First-principles data

PBE gives the (110) surface of HfSnS4 (Imma) (5.1 Å film) a calculated electronic band gap of 1.05 eV.
HSE06@PBE predicts that CaMgS2 (R-3m) has a calculated electronic band gap of 3.90 eV.
Experimentally, bulk ZnSe0.5Te0.5 (alloy, F-43m) has a band gap of 2.3 eV. PBE0@PBE predicts that the (11-20) surface of Zn2SeTe (R3m) (8.4 Å film) has a calculated electronic band gap of 3.20 eV.
LDA predicts that monoclinic FeNbSe$_4$ (Cm, No. 8) has a calculated electronic band gap of 0.00 eV.
r2SCAN+SOC gives the (11$\bar{2}$0) surface plane of rhombohedral InGaTe$_2$ (R$\bar{3}$m, No. 166) (8.5 Å thick film) a calculated electronic band gap of 0.00 eV.
revPBE predicts that a sheet of Ge$_4$TeSe$_3$ has a calculated electronic band gap of 1.08 eV.
Experimentally, bulk GaAs (F-43m) has a band gap of 1.43 eV (bulk). HSE03 gives the (110) surface plane of zinc-blende GaAs (8.0 Å thick film) a calculated electronic band gap of 1.45 eV.
PBEsol predicts that tetragonal Ba$_2$SrCaSn$_4$O$_{12}$ (I4/mmm, No. 139) has a calculated electronic band gap of 1.21 eV.
MS2 predicts that the (110) surface plane of zinc-blende SnC (slab thickness 9.0 Å, H-passivated) has a calculated electronic band gap of 1.84 eV.
Experimentally, bulk RuAl2 (Fddd) has a band gap of 0.3 eV (polycrystal, 95% dense, Arrhenius fit of resistivity above 500 K). r2SCAN predicts that the (100) surface plane of tetragonal RuAl$_2$ (I4/mmm, No. 139) (15.6 Å thick film) has a calculated electronic band gap of 0.00 eV.
WC predicts that orthorhombic Hf$_2$ZrAl (Pmm2, No. 25) has a calculated electronic band gap of 0.00 eV.
GLLB-SC gives trigonal CdZn$_2$S$_2$Se (P3m1, No. 156) a calculated electronic band gap of 1.64 eV.
PBE predicts that the (010) surface of Ge2BiSbTe5 (Cm) (6.2 Å film) has a calculated electronic band gap of 0.84 eV.
PBEsol gives the (111) surface plane of beta-MgPd$_3$ (6.8 Å thick film) a calculated electronic band gap of 0.00 eV.
LDA gives the (100) surface of PbSiO4 (Pmn21) (4.5 Å film) a calculated electronic band gap of 0.00 eV.
LDA gives a sheet of orthorhombic SnGeSe$_2$ (Pmc2$_1$, No. 26) (2L) a calculated electronic band gap of 0.70 eV.
B3LYP predicts that cubic LaY$_3$N$_4$ (Pm$\bar{3}$m, No. 221) has a calculated electronic band gap of 1.21 eV.
Experimentally, bulk Al2O3 (θ, C2/m) has a band gap of 7.4 eV. PBE predicts that the (100) surface plane of θ-Al$_2$O$_3$ (5.7 Å thick film) has a calculated electronic band gap of 4.37 eV.
MS2 gives triclinic RbAuIBr$_2$ (P$\bar{1}$, No. 2) a calculated electronic band gap of 0.26 eV.
r2SCAN0 gives tetragonal MoWO$_6$ (P4mm, No. 99) a calculated electronic band gap of 2.17 eV.
PBEsol gives the (100) surface plane of monoclinic BaCO$_3$ (C2/m, No. 12) (6.7 Å thick film) a calculated electronic band gap of 3.92 eV.
Experiment gives bulk CdS (greenockite, P63mc) a band gap of 2.4 eV. HSE06 predicts that the (110) surface plane of rock-salt CdS (Fm$\bar{3}$m, No. 225) (13.3 Å thick film) has a calculated electronic band gap of 0.70 eV.
Experiment gives bulk GaP0.5As0.5 (alloy, F-43m) a band gap of 2.05 eV. PBE0@PBE gives the (11$\bar{2}$0) surface plane of CuPt-ordered Ga$_2$PAs (R3m, No. 160) (4.0 Å thick film) a calculated electronic band gap of 3.16 eV.
PBE+U gives BaSrTiSnO6 (F-43m) a calculated electronic band gap of 2.74 eV.